First-principles data

Al2As4Sr3 (C2/c, #15), point defect Ga_Al, substitution level 1/8
functional: HSEsol
theoretical widest gap near the Fermi level: 1.716 eV
theoretical gap between filled and empty levels: 1.716 eV

CuCdAlTe3 (Cm), Mn substituting for Cu, 1 in 6
functional: DD-RSH-CAM
remark: doubtful
theoretical widest gap near the Fermi level: 1.281 eV
net spin moment of the cell: 6 μB

chalcopyrite P2SiZn, point defect Ti_Si, substitution level 1/10
functional: HSE
theoretical widest gap near the Fermi level: 1.845 eV
theoretical gap between filled and empty levels: 1.845 eV
measured: undoped P2SiZn (chalcopyrite, I-42d): band gap 2.07 eV

orthorhombic LaO3Sc
functional: B1WC
theoretical widest gap near the Fermi level: 5.608 eV
theoretical gap between filled and empty levels: 5.608 eV
measured: band gap 6.0 eV (onset of optical conductivity)

ordered In0.375Ga0.625P (Fmm2, #42), point defect Si_Ga (site 3 of 4), x_Si = 20%
functional: HSE
theoretical widest gap near the Fermi level: 1.551 eV
theoretical gap between filled and empty levels: 0.000 eV

Al2Ga2NP3 (R3m, #160), neutral point defect P_N, 32-site supercell
functional: DSH
theoretical widest gap near the Fermi level: 0.572 eV
theoretical gap between filled and empty levels: 0.572 eV

wurtsalt N2ZnZr, point defect Si_N (6-fold site), substitution level 1/18
functional: evGW@r2SCAN
remark: doubtful
theoretical widest gap near the Fermi level: 1.066 eV

BO3Tl3 (P63/m, #176), neutral point defect V_B, 28-site supercell
functional: HSE
theoretical widest gap near the Fermi level: 1.450 eV
theoretical gap between filled and empty levels: 0.000 eV

GeHfO8Sn2 (P-4m2, #115), neutral point defect V_O (next to 1 Ge and 2 Sn), 24-site supercell
functional: evGW0@r2SCAN
theoretical widest gap near the Fermi level: 2.959 eV
theoretical gap between filled and empty levels: 2.959 eV

ilmenite O3SnZn, point defect P_Zn, x_P = 12.5%
functional: r2SCAN+D3(BJ)-ATM
theoretical widest gap near the Fermi level: 1.175 eV
theoretical gap between filled and empty levels: 0.000 eV
measured: undoped O3SnZn (R-3): optical gap 3.7 eV (at an unstated temperature, by optical absorption)

Cd2Pb2S5Sn (R-3m, #166), point defect N_S (next to 3 Cd and 3 Pb), substitution level 1/20
functional: LDA
remark: doubtful: the cells may differ in a second way, such as a distortion that only some of them made, so their differences needn't come from the stated change
theoretical widest gap near the Fermi level: 0.483 eV

Cd2Te3Zn (C2, #5), point defect Bi_Cd (site 1 of 3), x_Bi = 8.33%
functional: HSE
theoretical widest gap near the Fermi level: 1.373 eV
theoretical gap between filled and empty levels: 0.000 eV